Q: What does PBE+U give for Cr$_{2}$SeO$_{5}$ [C2/m]?
A: The heat of formation is -1.56 eV atom⁻¹.

Q: What does DFT (PBE) give for BiRbK$_{2}$Cl$_{6}$ [Fm-3m]?
A: The mean atomic volume is 39.0 Å³/atom.

Q: What does hybrid DFT (HSE06) give for WSnO$_{5}$ [Pmc2$_{1}$] (+2% isotropic strain within the (100) plane)?
A: The calculated direct band gap is 4.250 eV.

Task: estimate the PET-OMat-S (machine-learned potential) result for Zn$_{3}$Pt$_{3}$As$_{2}$ [Pmm2].
Answer: heat of formation -0.17 eV atom⁻¹

Task: estimate the DFT (PBEsol) result for LiAg2Al2 [P4/nmm].
Answer: mean atomic volume 18.5 Å³/atom

Q: What does DFT (PBE) give for a two-dimensional structure of Mo$_{2}$TiSe$_{6}$?
A: The work function φ is 5.12 eV.

Task: estimate the DFT (PBEsol) result for Mo$_{3}$Ni [P2/m] (at the lattice parameters of WMo$_{3}$).
Answer: mean distance to the closest neighbouring atom 2.684 Å and mean Ni-site bond distance (CN = 8) 2.721 Å

Q: What does PET-OMAD-S (machine-learned potential) give for α-Mg3Bi2 [P-3m1] (remark: without LO-TO splitting)?
A: The highest phonon wavenumber at q = 0 (without LO–TO splitting) is 223 1/cm.

Q: What does PET-OMAD-S+D3(BJ) (machine-learned potential) give for GaTlSSe [P3m1] (+0.75% isotropic strain within the (0001) plane)?
A: The mean atomic volume is 24.5 Å³/atom.

Q: What does DFT (PBEsol) give for a two-dimensional structure of InS (+4.5% uniaxial strain along the shortest lattice vector)?
A: The E$_{vac}$ − E$_{VBM}$ is 6.28 eV.

Q: What does GFN1-xTB (tight binding) give for 4H-Ge [P63/mmc] (+3.38% shear strain between [1-100] and [0001])?
A: The lowest zone-center optical phonon frequency (negative if imaginary) is 41.08 1/cm.

Q: What does PET-OMat-S (machine-learned potential) give for Li$_{2}$O [Pn-3m]?
A: The mean atomic volume is 12.2 Å³/atom.
Experimentally, Li2O (Fm-3m) has a volume of 8.19 Å³/atom (diffraction).

Q: What does PET-OMat-S (machine-learned potential) give for TiRuIrAl [P4mm] (+1% uniaxial strain along [110])?
A: The strain energy per atom is 1.349 meV per atom and the uniaxial normal stress (compression negative) is 3.026 GPa.

Q: What does DFT (PBE) give for Sn$_{2}$CaPbO$_{6}$ [P4/mmm]?
A: The mean atomic volume is 13.7 Å³/atom.

Q: What does DFT (LDA) give for Ni$_{2}$CoMo [F-43m]?
A: The net magnetization is 0.00 Bohr magnetons per atom.

Q: What does DFT (r2SCAN) give for W2MoHfSi5 (tungsten molybdenum hafnium silicide) [Cm, #8]?
A: The mean Hf-site bond distance (CN = 10) is 2.765 Å.

Task: estimate the DFT (r2SCAN) result for Ge5S4Se6 [P-3m1].
Answer: mean density of states in a window of roughly ±0.4 eV centred on E$_{F}$ 0.169 states/eV per atom

Q: What does DFT (PBEsol) give for cubic AlCs$_{3}$F$_{6}$ (uniaxial strain ∥ [111]: +2%, transverse dimensions constant)?
A: The calculated direct band gap is 6.357 eV.

Task: estimate the DFT (PBEsol) result for Bi$_{2}$AlGa [P3m1] (uniaxial strain ∥ [0001]: -2.4%, transverse dimensions constant).
Answer: lowest zone-center optical phonon frequency (negative if imaginary) 20.60 1/cm

Task: estimate the SevenNet-0 (machine-learned potential) result for Pb$_{2}$SSe [P4mm] (remark: doubtful: it includes the strain energy of another functional's geometry).
Answer: heat of formation -0.55 eV atom⁻¹

Q: What does PET-MAD-S 1.6 (machine-learned potential) give for a two-dimensional structure of GaSbSe$_{2}$Te (+1.5% in-plane biaxial strain)?
A: The strain energy per atom is 3.456 meV per atom and the mean in-plane stress (σ$_{xx}$ + σ$_{yy}$)/2 (negative in compression) is 1.345 N/m.

Task: estimate the DFT (PBE) result for Tl2SnSe3 [P-1].
Answer: average electron effective mass 0.27 m0

Q: What does MACE-MPA-0+D3(BJ) (machine-learned potential) give for In$_{2}$PAs [R3m]?
A: The mean atomic volume is 27.2 Å³/atom.

Task: estimate the PET-OMat-S (machine-learned potential) result for Co$_{4}$MoTa [F-43m].
Answer: lowest zone-center optical phonon frequency (negative if imaginary) -32.11 1/cm

Q: What does DFT (LDA) give for GeSb$_{2}$S$_{4}$ [R3m]?
A: The mean atomic volume is 21.6 Å³/atom.

Q: What does CHGNet 0.3.0 (machine-learned potential) give for Ni$_{2}$CoSi$_{6}$ [I4/mmm] (under 1.5 GPa)?
A: The mean atomic volume is 12.9 Å³/atom.

Task: estimate the PBE+D3(BJ) result for rock-salt SiC (under uniaxial strain of +3.6% in the [111] direction).
Answer: mean density of states in a window of roughly ±0.2 eV centred on E$_{F}$ 0.148 states/eV per atom, strain energy per atom 21.43 meV per atom and uniaxial normal stress (compression negative) 23.37 GPa

Task: estimate the DFT (r2SCAN) result for Ti$_{3}$C$_{2}$Si [P6$_{3}$/mmc].
Answer: ρ$_{calc}$ 4.498 g/cm^3, mean distance to the closest neighbouring atom 2.208 Å, a-axis lattice constant 3.070 Å, c 17.70 Å and mean Si-site bond distance (CN = 12) 2.884 Å
In experiments on it, the density is 4.51 g/cm³ and a = 3.062 Å (hexagonal).

Task: estimate the DFT (LDA) result for TiZr$_{3}$O$_{6}$Se$_{2}$ [Pm].
Answer: mean atomic volume 14.3 Å³/atom

Q: What does PBE+D3(BJ) give for W$_{2}$S$_{3}$Se [Pmm2]?
A: The calculated direct band gap is 1.234 eV.

Task: estimate the DFT (PBE) result for monoclinic In2AlGaMg2O8 [No. 6] (+2% uniaxial strain along [001]).
Answer: mean atomic volume 11.9 Å³/atom

Task: estimate the PET-OMat-S (machine-learned potential) result for Ca$_{3}$SeTe$_{2}$ [P-6m2].
Answer: bulk modulus K 39 GPa